HfWTe8 (P422) / GGA-PBE (remark: doubtful: it includes the strain energy of another functional's geometry) / formation energy from the elements: -0.23 eV atom⁻¹
trigonal Sn3TiTe8 (P-3m1, no. 164) / GGA-PBE / density of electronic states g(E) within roughly 0.4 eV on either side of the Fermi level: 0.613 states/eV per atom
rhombohedral GeSb2SeTe3 (R3m, no. 160), uniaxial strain ε = -2.4% along [0001] / GGA-PBEsol / strain energy per atom: 2.242 meV/atom / σ (uniaxial, tension positive): -0.916 GPa
SnO2 (P3121), +0.5% biaxial strain in the (10-10) plane / GGA-PBE (remark: doubtful) / hole effective mass (harmonic mean over directions): 4.409 m_0
In4YSb3N8 (P3m1) / revTPSS / density of electronic states g(E) within roughly 0.4 eV on either side of the Fermi level: 0.160 states/eV per atom
TaWTe4, sheet / WC / computed E_g: 0.00 eV
orthorhombic TaLaN2O (Fmmm, no. 69), uniaxial strain ε = -2% along [010] / HSE06@PBE / computed minimum direct band gap: 1.941 eV; vs experimental value: unstrained TaLaN2O (alloy, Imma): band gap = 2.0 eV (optical measurement)
TiFe (Pm-3m) / GGA-PBE / mean atomic volume: 12.9 Å^3/atom; vs experimental value: volume = 13.18 Å³/atom (diffraction)
monoclinic WNb3O8 (C2/m, no. 12), under uniaxial strain of +1.5% in the [010] direction, other dimensions fixed / GGA-PBE (remark: doubtful: the average over energy may be far from the value at the Fermi level itself, and can even change the other way) / density of electronic states g(E) within roughly 0.4 eV on either side of the Fermi level: 0.486 states/eV per atom
SnS2, two-dimensional (2D) nanosheet / HSEsol / ionization potential (IP): 7.44 eV
triclinic KRbAs2F12 (P-1, no. 2), (001)-plane biaxial strain: -1.6% / GGA-PBEsol / mean atomic volume: 14.8 Å^3/atom
tetragonal In3Mg (I4/mmm, no. 139) / DFT-LDA / computed E_g: 0.00 eV
tetragonal Ni2PdCo2Fe5 (P4/mmm, no. 123), at p = 4 GPa / GGA-PBE / mean atomic volume: 11.8 Å^3/atom
monoclinic PtZrS2Se2 (P2/m, no. 10) / r²SCAN / computed E_g: 0.54 eV
orthorhombic MnAg5O4 (Pmn2_1, no. 31) / PBE+U / mean atomic volume: 15.4 Å^3/atom
tetragonal TiZrN2 (P4/mmm, no. 123) / r²SCAN (remark: doubtful: it includes the strain energy of another functional's geometry) / formation energy from the elements: -1.90 eV atom⁻¹
monoclinic ZrHfO4 (P2_1/m, no. 11), (010)-plane biaxial strain: -1.5% / GGA-PBE / mean atomic volume: 11.2 Å^3/atom
tetragonal Cr4ZnCuO8 (I-4m2, no. 119), (100)-plane biaxial strain: +1.2% / MACE-MPA-0 (machine-learned potential) / mean atomic volume: 10.9 Å^3/atom
orthorhombic HgZnH3F (Amm2, no. 38) / HSE / computed minimum direct band gap: 2.748 eV
monoclinic PtTaS4 (P2/m, no. 10) / optB88-vdW / mean atomic volume: 20.3 Å^3/atom
tetragonal MgGeO2 (P4mm, no. 99) / PBE0@PBE / computed minimum direct band gap: 3.689 eV
fluorite CaF2, uniaxial strain ε = -1.5% along [110] / GW (G0W0@PBE) / computed E_g: 10.55 eV; vs experimental value: unstrained CaF2 (Fm-3m): band gap = 11.8 eV
rhombohedral Ga2In2P3As (R3m, no. 160), uniaxial strain ε = +2% along [0001] / HSE / computed E_g: 0.87 eV
cubic Sn3Ce (Pm-3m, no. 221) / GGA-PBEsol (remark: doubtful) / mean Fermi velocity ⟨v_F⟩: 2.933 10⁵ m/s
monoclinic Bi3SbTe6 (Pm, no. 6), (001)-plane biaxial strain: +3% / PBE+rVV10L (remark: doubtful: the gap is so narrow that the bands may be crossed or inverted) / computed minimum direct band gap: 0.029 eV
Ag2PdSn (P3m1) / GGA-PBEsol / mean Fermi velocity ⟨v_F⟩: 6.932 10⁵ m/s
trigonal ZnCdMg2O4 (P3m1, no. 156), P3m1-type order, 30% pairs of dissimilar atoms / r²SCAN / mean atomic volume: 12.9 Å^3/atom
B2 IrAl (Pm-3m) / GGA-PBEsol / Poisson's ratio (Hill): 0.323 / longitudinal wave velocity of the polycrystalline aggregate: 5.308 km s⁻¹ / S-wave velocity of the polycrystalline material: 2.716 km s⁻¹ / θ_D from elastic constants: 381.6 K
half-Heusler TaFeSb (F-43m), +1% biaxial strain in the (001) plane / WC / mean atomic volume: 17.3 Å^3/atom
InBi2SbS6, two-dimensional (2D) nanosheet / GGA-PBEsol / average electron effective mass: 0.20 m_0
cubic ZrO2 (Fm-3m, no. 225) / GGA-PBE / mean atomic volume: 11.2 Å^3/atom; vs experimental value: volume = 10.99 Å³/atom (diffraction)
trigonal MoWS3Se (P3m1, no. 156), uniaxial strain ε = -1.5% along [0001] / r²SCAN / computed E_g: 0.66 eV